chalcopyrite BCuSe₂ by DFT-HSE06 -> median optical excitation energy 6.306 eV
NbNiPd (space group Pmmm), (1,1) superlattice by DFT-PBEsol -> mean atomic volume 14 Å3/atom
VCrN (space group P31m), 1 + 1 superlattice by r2SCAN+rVV10 -> near-Fermi-level density of states (DOS, window half-width ≈ 0.4 eV) 0.863 states/eV per atom
MoTe2F (space group R-3m) by DFT-PBEsol -> mean atomic volume 22 Å3/atom
Fe₃IrTi₄ (space group P4/mmm) by DFT-PBEsol -> incompressibility 214 GPa
rock salt SnTe (space group Fm3̄m) by DFT-PBEsol -> mean atomic volume 31 Å3/atom; vs measured: volume 31.45 Å³/atom (diffraction)
SSeV (space group P3m1), (3,3) superlattice by r2SCAN+D3(BJ) -> near-Fermi-level density of states (DOS, window half-width ≈ 0.4 eV) 0.577 states/eV per atom, spin polarisation near the Fermi level 77.46 %, largest atomic spin magnetic moment 1.208 μB
WZ AsIn by GFN1-xTB (tight binding) -> incompressibility 53 GPa; vs measured: AsIn (F-43m): bulk modulus 58 GPa